Calculated properties

L12 FePd3 (Pm-3m), +1.6% biaxial strain in the (110) plane by MEAM (force field) -> volume 14.5 A^3/atom
orthorhombic MgCd2STe2 (Imm2, no. 44), +1% isotropic strain within the (100) plane by LDA -> volume 29.2 A^3/atom
orthorhombic PtFe5 intermetallic (Cmmm, no. 65) by MACE-MPA-0 (machine-learned potential) -> volume 12.7 A^3/atom
YAl3O6 (R3) by SevenNet-l3i5+D3(BJ) (machine-learned potential) -> volume 9.7 A^3/atom
SrCoSn2O6 (C2/c) by PBE+U -> volume 13.8 A^3/atom
Ni3Ag3Sn2 (P-4m2), -3% biaxial strain in the (110) plane by PET-OMat-S (machine-learned potential) -> volume 15.8 A^3/atom
rhombohedral SnSi4C5 (R3m, no. 160), +1.5% isotropic strain within the (0001) plane by PBE -> volume 11.9 A^3/atom
tetragonal MnFeNi6 intermetallic (P4/mmm, no. 123), +1.5% isotropic strain within the (100) plane by PBE -> volume 11.4 A^3/atom
hexagonal Pt4GeSi (P-6m2, no. 187) by r²SCAN -> volume 15.4 A^3/atom
rhombohedral barium strontium tungsten oxide (Ba2SrWO6) (R-3, no. 148), +0.5% axial strain in the [0001] direction by PBEsol -> volume 15.6 A^3/atom
α-iron by PET-OMat-S (machine-learned potential) -> volume 11.4 A^3/atom; vs experiment: volume 11.78 Å³/atom (298 K, diffraction)
hexagonal PdSe (palladium(II) selenide) (P63/mmc, no. 194) by PBE -> volume 18.7 A^3/atom; vs experiment: PdSe (P42/mbc): volume 19.50 Å³/atom (153 K, diffraction)
monoclinic Sn3S2Se (C2/m, no. 12), -1% axial strain in the [001] direction by rev-vdW-DF2 -> volume 25.0 A^3/atom
rhombohedral indium gallium aluminum arsenide (InGa4AlAs6) (R3, no. 146) by PET-OMat-S+D3(BJ) (machine-learned potential) -> volume 23.8 A^3/atom
Ru3IrCo3 (P3m1), -1% uniaxial strain along [0001] by PET-OMat-S (machine-learned potential) -> volume 12.7 A^3/atom
orthorhombic SnPb2SiGe4 (Amm2, no. 38) by r²SCAN -> volume 28.2 A^3/atom
rock-salt cesium chloride by r²SCAN -> volume 43.0 A^3/atom; vs experiment: volume 43.24 Å³/atom (diffraction)
orthorhombic Ga3PAsSb (Imm2, no. 44) by BLYP -> volume 26.3 A^3/atom
LiAgFeTe2 (C2/m) by PBEsol (remark: not the ground state) -> volume 25.1 A^3/atom
orthorhombic Ta2NbW3 intermetallic (Cmmm, no. 65), -1% isotropic strain within the (001) plane by PBEsol -> volume 16.3 A^3/atom
rhombohedral ZnSiN2 (zinc silicon nitride) (R3m, no. 160) by PBEsol -> volume 10.5 A^3/atom
monoclinic ZrS2 (zirconium disulfide) (P21/c, no. 14), +1.2% isotropic strain within the (001) plane by PBEsol -> volume 20.1 A^3/atom
hexagonal indium aluminum oxide (InAlO3) (P63/mmc, no. 194), -1.5% isotropic strain within the (0001) plane by r²SCAN -> volume 10.7 A^3/atom
rhombohedral hafnium tantalum nitride (Hf2Ta3N5) (R-3m, no. 166) by PET-OMat-S (machine-learned potential) -> volume 11.1 A^3/atom